[LDA] Au2USi2 [I4/mmm, #139]: computed band-gap energy = 0.00 eV [expt.: band gap = 0 eV (a metal, no gap)]
[DD-r²SCANH] strontium orthovanadate (Sr3V2O8) [C2, #5], +1.6% biaxial strain in the (001) plane: computed min. direct gap = 6.558 eV [expt.: unstrained Sr3V2O8 (rhombohedral, R-3m): optical gap = 3.85 eV (fundamental absorption boundary, optical absorption)]
[r2SCAN] NiMn2O2F5 [P-1, #2]: magnetization M = 0.90 μB per atom
[MS-B86bl] Pd2SrSi2 [P4/nmm, #129]: formation energy from the elements = -0.69 eV/atom
[HSE06] Ti3Cu2In3 [P-62m], -0.8% biaxial strain in the (0001) plane: computed band-gap energy = 0.00 eV
[SevenNet-l3i5 (machine-learned potential)] MoHf8 [I4/mmm, #139]: stiffness matrix element C11 = 61.00 GPa, stiffness matrix element C12 = 127.3 GPa, stiffness matrix element C13 = 82.03 GPa, stiffness matrix element C33 = 129.8 GPa, stiffness matrix element C44 = 30.35 GPa
[HISS] Ni6Co2FeMn3 [Pmm2, #25], +2% biaxial strain in the (001) plane, other dimensions held: magnetization M = 1.84 μB per atom
[HSE06] ZnMgSeTe [Cc, #9]: computed min. direct gap = 2.772 eV
[r²SCAN+rVV10] SrMnCl4 [P2/m], spins parallel: atomic volume = 26.8 Å³/atom
[HSE06+D3(BJ)] Sn2HfSe3S3 [R3, #146] (remark: doubtful: it includes the strain energy of another functional's geometry): formation energy from the elements = -0.84 eV/atom
[LDA] Mo2CaO4 [I41/amd, #141]: maximum spin magnetic moment on a single atom = 1.204 Bohr magnetons
[MACE-MPA-0 (machine-learned potential)] Pb2AuO2I [R-3m]: atomic volume = 25.6 Å³/atom